Simulation summary

[rigid-ion Morse (force field)] tetragonal strontium stannate [#140], ε_biax = +1.5% in the (001) plane: volume = 13.7 Å³/atom; vs experiment: unstrained SrSnO3 (Pnma): volume = 13.07 Å³/atom (diffraction)
[DFT (r2SCAN)] HgPbMg2Te4 [C2/m]: volume = 29.1 Å³/atom
[PET-MAD-S 1.6 (machine-learned potential)] NaAu₃ZrTe₄ [#111], ε_biax = -1.2% in the (100) plane: volume = 30.6 Å³/atom
[DFT (r2SCAN)] Cs2BaCd2S4 [C2/m]: volume = 32.5 Å³/atom
[BLYP] MgCdZnS₃ [#186]: volume = 24.1 Å³/atom
[PET-MAD-S 1.6 (machine-learned potential)] V₅Rh₆Ni [#71], under uniaxial strain of -2% in the [100] direction: volume = 13.2 Å³/atom
[MACE-MPA-0+D3(BJ) (machine-learned potential)] CH₄N₂Se [#113], ε_biax = +2% in the (001) plane: volume = 13.8 Å³/atom
[rev-vdW-DF2] CrTe₃Se₈ [#164]: volume = 25.2 Å³/atom
[DFT (r2SCAN)] YIrAgAl₅ [#12], under uniaxial strain of +1% in the [010] direction: volume = 18.2 Å³/atom
[mBEEF] ordered In₀.₅Al₀.₅P₀.₂₅As₀.₇₅ [#65], at 8 GPa: volume = 18.4 Å³/atom
[PET-OMat-S (machine-learned potential)] Cs₂ScI₅ [#123], under uniaxial strain of -1.5% in the [001] direction: volume = 52.3 Å³/atom
[hybrid DFT (HSE06)] Cs₂NaGaBr₆ [#225]: volume = 33.5 Å³/atom
[rVV10] orthorhombic chromium(II) iodide: volume = 33.6 Å³/atom; vs experiment: volume = 33.43 Å³/atom (diffraction)
[DFT (r2SCAN)] TaW₃Cu₂ [#65], under uniaxial strain of +1.5% in the [010] direction: volume = 15.0 Å³/atom
[SevenNet-l3i5 (machine-learned potential)] Bi₇O₅F₁₁ [#5]: volume = 15.4 Å³/atom; vs experiment: volume = 14.85 Å³/atom (293 K, diffraction)
[CHGNet 0.3.0 (machine-learned potential)] M-niobium pentoxide, under uniaxial strain of -1% in the [110] direction: volume = 14.8 Å³/atom; vs experiment: unstrained Nb2O5 (I4/mmm): volume = 14.29 Å³/atom (diffraction)
[rev-vdW-DF2] RuO4 [C2/c], at 6 GPa: volume = 12.3 Å³/atom
[DFT-LDA] Cs₂InCrBr₆ [#225] (remark: not the ground state): volume = 31.4 Å³/atom
[GAM] tin dioxide (SnO₂) [#122]: volume = 23.4 Å³/atom; vs experiment: SnO2 (P42/mnm): volume = 11.92 Å³/atom (diffraction)
[PET-OMat-S (machine-learned potential)] BaHfP₂ [#166]: volume = 24.7 Å³/atom
[DFT (r2SCAN)] Pb₂Zn₃S₅ [#160], at 1.5 GPa: volume = 24.0 Å³/atom
[PET-OMat-S (machine-learned potential)] ScZr₄TiSi₄ [#83]: volume = 18.3 Å³/atom
[DFT (PBEsol)] zinc blende magnesium selenide, ε_biax = -1.5% in the (001) plane: volume = 25.9 Å³/atom
[PET-OMAD-S (machine-learned potential)] LaLiGa [#194]: volume = 22.2 Å³/atom
[DFT (r2SCAN)] AgAuZnSiS₄ [#82]: volume = 20.5 Å³/atom
[hybrid DFT (HSE06)] PtAl3 [P63/mmc]: volume = 15.8 Å³/atom
[DFT (r2SCAN)] Pb₂Cu₂ZnO₂S₂ [#139]: volume = 15.9 Å³/atom
[EAM (force field)] MoCoPt2 [P4/mmm]: volume = 14.2 Å³/atom
[hybrid DFT (HSE06)] Ta₅CN₄ [#166], at 3 GPa: volume = 10.6 Å³/atom
[DFT (PBEsol)] paratellurite (tellurium dioxide), ε_biax = +1% in the (001) plane: volume = 14.7 Å³/atom; vs experiment: unstrained TeO2 (P41212): volume = 14.70 Å³/atom (diffraction)
[DFT-LDA] Na₂AlH₅ [#123], ε_biax = +1.2% in the (110) plane: volume = 11.4 Å³/atom
[BEEF-vdW] TbPtAs [F-43m]: volume = 22.9 Å³/atom